According to HSE06, ErNaCl4 in P2/c, monoclinic (remark: 4f levels left out) has a calculated band gap of 6.33 eV.
At the HSE06 level, TlRb3F6 in P21/c, monoclinic shows a calculated band gap of 5.74 eV.
According to DD-r2SCANH with spin-orbit coupling, LaSeI in R-3m, rhombohedral has a calculated band gap of 3.91 eV.
At the HSE06 level, AgCsCl2 in I4/mcm, tetragonal shows a calculated band gap of 3.44 eV. When AgCsCl2 (Cmcm) is measured, the optical gap is 4.17 eV (powder, UV-vis spectrum).